compound & symmetry & case & measured & functional & V/N [Å3/atom] \\
\hline
shandite Rh3Sn2S2 & R-3m & - & - & PW91 & 18.5 \\
2H-SnS2 & P-3m1 & at 1.5 GPa & - & LDA & 20.9 \\
L12 ScPd3 & Pm-3m & - & volume = 15.50 Å³/atom (diffraction) & PET-OMAD-S (machine-learned potential) & 15.4 \\
TiNb2Al & P4/mmm & - & - & AM05 & 16.6 \\
w-indium nitride & - & +2.4% biaxial strain in the (0001) plane & unstrained InN (P63mc): volume = 15.39 Å³/atom (diffraction) & PBE & 16.6 \\
Zn3HgS4 & P-43m & - & - & PBE & 21.7 \\
D022 TaAl3 & I4/mmm & - & volume = 15.75 Å³/atom (293 K, diffraction) & rev-vdW-DF2 & 15.8 \\
GaBNAs & P-6m2 & +1% biaxial strain in the (0001) plane & - & PET-OMAD-S+D3(BJ) (machine-learned potential) & 15.4 \\
B32 NaIn & - & - & volume = 24.63 Å³/atom (diffraction) & PET-OMat-S (machine-learned potential) & 26.3 \\
wurtzite silver bromide & P63mc & - & AgBr (Fm-3m): volume = 24.07 Å³/atom (diffraction) & PBE & 31.5 \\
ScPb3S4 & Pm-3m & - & - & LDA & 23.1 \\
zinc-blende aluminum phosphide & - & - & - & PBEsol+D3(BJ) & 20.0 \\
platinum monogermanide (PtGe) & P63/mmc & - & PtGe (Pnma): volume = 16.14 Å³/atom (diffraction) & LDA & 16.8 \\
L12 Ni3Ge & - & - & - & PBEsol & 11.0 \\
NbTa2C3 & P-3m1 & - & - & r2SCAN & 11.2 \\
MgB2C2 & P-3m1 & - & - & PET-OMat-S+D3(BJ) (machine-learned potential) & 7.2 \\
YNi2Si2 & I4/mmm & - & volume = 14.97 Å³/atom (diffraction) & LDA & 14.2 \\
VNb2N3 & P-6m2 & - & - & PBE & 10.2 \\
Ba2CuO2Br & R-3m & - & volume = 25.94 Å³/atom (diffraction) & PBEsol & 25.3 \\
body-centered cubic lithium & - & - & volume = 21.63 Å³/atom (293 K, diffraction) & r2SCAN & 21.0 \\
Ga2AlP3 & I-4m2 & - & - & LDA & 20.1 \\
antifluorite rubidium selenide & Fm-3m & +0.75% biaxial strain in the (001) plane & unstrained Rb2Se (Fm-3m): volume = 42.97 Å³/atom (diffraction) & MS2 & 43.7 \\
SnSi3O8 & Immm & - & - & LDA & 8.7 \\
nickeline (nickel arsenide) & - & at 2 GPa & NiAs (P63/mmc) at ambient pressure: volume = 14.07 Å³/atom (diffraction) & r2SCAN & 13.9 \\
TaWC & P3m1 & - & - & r2SCAN & 13.1 \\
fcc titanium & - & at 8 GPa & Ti (P63/mmc) at ambient pressure: volume = 17.66 Å³/atom (diffraction) & GFN1-xTB (tight binding) & 17.5 \\
cesium magnesium fluoride (CsMgF3) & Pm-3m & - & - & PET-MAD-S 1.6+D3(BJ) (machine-learned potential) & 14.6 \\
ZrMoC & I41md & - & - & PET-OMat-S (machine-learned potential) & 14.8 \\
fcc Ir & Fm-3m & - & volume = 14.15 Å³/atom (diffraction) & MACE-MPA-0 (machine-learned potential) & 14.3 \\
zinc-blende gallium phosphide & F-43m & -1% biaxial strain in the (001) plane & unstrained GaP (F-43m): volume = 20.24 Å³/atom (diffraction) & LDA & 19.6 \\
cubic Laves phase LaPt2 & - & - & volume = 19.63 Å³/atom (diffraction) & PBEsol & 19.3 \\
AlBAs2 & P-4m2 & +0.5% uniaxial strain along [100] & - & PBE+D3(BJ) & 18.0 \\